Computed values

| Crystal | Space group | Case | Method | Average volume per atom [A^3/atom] | expt. |
|---|---|---|---|---|---|
| K2ReCl2F4 | No. 36 | - | r2SCAN | 22.2 | - |
| FePdP | Pnma | - | r2SCAN | 12.6 | - |
| MoMn3As3 | P-1 | - | r²SCAN+rVV10 | 16.6 | - |
| BaCuTaTe4 | No. 23 | - | r2SCAN | 35.5 | - |
| MgTi2O4 | I41/a | - | r²SCAN+U | 11.2 | - |
| CBi2 | No. 164 | - | r²SCAN+rVV10 | 27.4 | - |
| IrCuSi2 | No. 12 | - | r2SCAN | 14.0 | - |
| arsenic tritelluride | No. 14 | - | r²SCAN+rVV10 | 30.9 | As2Te3 (C2/m): volume = 28.35 Å³/atom (300 K, diffraction) |
| Na2MnP5O15 | No. 11 | - | r²SCAN+U | 13.0 | volume = 12.99 Å³/atom (diffraction) |
| CaAlO(AsO4) | C2/c | - | r²SCAN+rVV10 | 11.2 | - |
| HgSeS3 | No. 144 | - | r2SCAN | 25.7 | - |
| TaRe2C2 | No. 164 | - | r2SCAN | 11.4 | - |
| Co2HfSnO6 | Ibca | - | r²SCAN+U+rVV10 | 11.6 | - |
| cubic Laves phase ScCo2 | - | no spin | r2SCAN | 13.0 | ScCo2 (Fd-3m): volume = 13.63 Å³/atom (diffraction) |
| Ca2Cu2Te3 | No. 2 | - | r2SCAN | 27.1 | - |
| CaCu3Ge2V2O12 | No. 201 | - | r2SCAN | 9.5 | - |
| K3Ta2TcO8F | No. 123 | - | r2SCAN | 12.8 | - |
| Rb3AgO(NO3)F | P-6 | - | r2SCAN | 20.8 | - |
| Ni2IrO5 | P-1 | - | r²SCAN+U | 10.5 | - |
| SnGeSiS6 | No. 14 | - | r²SCAN+rVV10 | 23.4 | - |
| Ba2TaO5 | P-1 | - | r2SCAN | 15.4 | - |
| La4AsO2 | No. 139 | - | r²SCAN+rVV10 | 23.2 | - |
| Y3Fe4B4H2 | No. 139 | - | r2SCAN | 11.9 | - |
| RhIrAl2 | No. 123 | - | r2SCAN | 13.3 | - |
| Mg2BeSi3N6 | No. 9 | - | r2SCAN | 9.8 | - |
| TaV2C2 | No. 11 | - | r2SCAN | 11.2 | - |
| CuMgCrTe3 | R3m | - | r²SCAN+rVV10 | 24.4 | - |
| Li3Mg2Ni2RuO8 | Fmm2 | - | r²SCAN+U | 9.1 | - |
| YAl3S6 | Pa-3 | - | r²SCAN+rVV10 | 22.5 | - |
| Au2IrWSe6 | No. 1 | - | r²SCAN+rVV10 | 23.6 | - |
| Ca4SiO2 | P2/m | - | r2SCAN | 18.8 | - |
| Zn2GeO3 | No. 161 | - | r2SCAN | 16.2 | - |